First-principles data

GGA-PBEsol predicts that Co4Al3Ge in P4/mmm has a lattice parameter along the a axis of 2.836 Å, a lattice parameter c of 11.32 Å, a volumetric mass density of 7.097 g cm⁻³, an average nearest-neighbor distance ⟨d$_{NN}$⟩ of 2.437 Å, a distance from cobalt to the closest atom in its first coordination shell of 2.425 Å and a maximum distance from Co to its first-shell neighbors of 2.881 Å. HSE gives MnO in Cmc2$_{1}$ ((001) biaxial strain, ε = -3%) a lattice parameter along the a axis of 3.305 Å, a cell parameter along the b axis of 5.554 Å, a lattice parameter c of 5.581 Å, a volumetric mass density of 4.599 g cm⁻³, an average nearest-neighbor distance ⟨d$_{NN}$⟩ of 2.027 Å and a distance from manganese to the closest atom in its first coordination shell of 2.027 Å. As measured, unstrained MnO (Fm-3m) has a density of 5.45 g/cm³ (298 K). r²SCAN gives TiSiO4 in Cmmm a lattice parameter along the a axis of 6.221 Å, a cell parameter along the b axis of 6.290 Å, a lattice parameter c of 2.788 Å, a volumetric mass density of 4.261 g cm⁻³, an average nearest-neighbor distance ⟨d$_{NN}$⟩ of 1.821 Å and a mean separation ⟨d⟩ between titanium and its 6 closest neighbors of 1.941 Å. r²SCAN gives cubic ZnSe a lattice parameter along the a axis of 5.665 Å, a volumetric mass density of 5.275 g cm⁻³, an average nearest-neighbor distance ⟨d$_{NN}$⟩ of 2.453 Å, a distance from selenium to the closest atom in its first coordination shell of 2.453 Å and a maximum distance from Se to its first-shell neighbors of 2.453 Å. As measured, it has a = 5.667 Å (zinc blende, 300 K) and a density of 5.27 g/cm³ (300 K). r²SCAN predicts that PtSi$_{2}$ in Pnnm has a lattice parameter along the a axis of 5.624 Å, a cell parameter along the b axis of 6.045 Å, a lattice parameter c of 2.822 Å, a volumetric mass density of 8.699 g cm⁻³ and an average nearest-neighbor distance ⟨d$_{NN}$⟩ of 2.392 Å. r²SCAN gives ScSe in P63/mmc a lattice parameter along the a axis of 3.799 Å, a lattice parameter c of 6.603 Å, a volumetric mass density of 4.987 g cm⁻³, an average nearest-neighbor distance ⟨d$_{NN}$⟩ of 2.745 Å and a mean separation ⟨d⟩ between selenium and its 6 closest neighbors of 2.745 Å. r²SCAN gives VCu in P4/nmm (at a pressure of 16 GPa) a lattice parameter along the a axis of 2.956 Å, a lattice parameter c of 5.314 Å, a volumetric mass density of 8.187 g cm⁻³, an average nearest-neighbor distance ⟨d$_{NN}$⟩ of 2.441 Å and a mean distance between the copper site and the 14 closest atoms of 2.634 Å. r²SCAN predicts that Ba$_{2}$IrO$_{4}$ in I4/mmm (-1.5% [110] uniaxial strain) has a lattice parameter along the a axis of 3.994 Å, a lattice parameter c of 13.39 Å, a volumetric mass density of 8.254 g cm⁻³, an average nearest-neighbor distance ⟨d$_{NN}$⟩ of 2.213 Å, a distance from barium to the closest atom in its first coordination shell of 2.688 Å and a maximum distance from Ba to its first-shell neighbors of 2.857 Å. In experiments on unstrained Ba2IrO4 (K2NiF4-type layered perovskite, tetragonal, I4/mmm), a = 4.03, c = 13.333 Å. r²SCAN predicts that Hf$_{2}$CrMn$_{3}$ in R$\bar{3}$m (+1.5% [1$\bar{1}$00] uniaxial strain) (remark: doubtful) has a lattice parameter along the a axis of 5.246 Å, a lattice parameter c of 11.97 Å, a volumetric mass density of 10.10 g cm⁻³, an average nearest-neighbor distance ⟨d$_{NN}$⟩ of 2.638 Å, a distance from hafnium to the closest atom in its first coordination shell of 2.914 Å and a maximum distance from Hf to its first-shell neighbors of 3.201 Å. r²SCAN gives KAgF6 in R-3m (at 3 GPa) a lattice parameter along the a axis of 7.337 Å, a lattice parameter c of 6.939 Å, a volumetric mass density of 4.018 g cm⁻³, an average nearest-neighbor distance ⟨d$_{NN}$⟩ of 1.991 Å, a distance from silver to the closest atom in its first coordination shell of 1.885 Å and a maximum distance from Ag to its first-shell neighbors of 1.885 Å. r²SCAN predicts that Al2PBi in I-42d (-1.5% uniaxial strain along [001]) has a lattice parameter along the a axis of 5.942 Å, a lattice parameter c of 11.50 Å, a volumetric mass density of 4.809 g cm⁻³, an average nearest-neighbor distance ⟨d$_{NN}$⟩ of 2.475 Å, a distance from bismuth to the closest atom in its first coordination shell of 2.718 Å and a maximum distance from Bi to its first-shell neighbors of 2.718 Å. r²SCAN predicts that rock salt TiN has a lattice parameter along the a axis of 4.233 Å, a volumetric mass density of 5.420 g cm⁻³, an average nearest-neighbor distance ⟨d$_{NN}$⟩ of 2.116 Å, a distance from nitrogen to the closest atom in its first coordination shell of 2.116 Å and a maximum distance from N to its first-shell neighbors of 2.116 Å. Measurements on it find a = 4.246 Å (fcc) and a density of 5.43 g/cm³ (theoretical (fully dense) value).